trigonal Al₂Ga₃InP₆ [P3m1, no. 156]
functional: PET-OMat-S (machine-learned potential)
elastic tensor component C44: 36.75 GPa
Poisson's ratio (Voigt–Reuss–Hill average): 0.254
calculated Vickers hardness (empirical relation): 6.567 GPa
longitudinal wave speed c_L in a polycrystal: 6.062 km s⁻¹
transverse wave speed c_T in a polycrystalline solid: 3.483 km s⁻¹
Debye temperature from elastic constants: 412.5 K

wurtzite aluminum nitride [P6₃mc, no. 186]
functional: DFT-r2SCAN
elastic tensor component C44: 124.3 GPa
Poisson's ratio (Voigt–Reuss–Hill average): 0.239
longitudinal wave speed c_L in a polycrystal: 10.92 km s⁻¹
transverse wave speed c_T in a polycrystalline solid: 6.393 km s⁻¹
Debye temperature from elastic constants: 967.3 K
experiment: C44 125 GPa (wurtzite, 298 K), Poisson's ratio 0.24 (ceramic), longitudinal speed of sound 10.4 km/s, transverse speed of sound 6.396 km/s (single crystal, average of measured single-crystal elastic constants), Debye temperature 1150 K (298 K)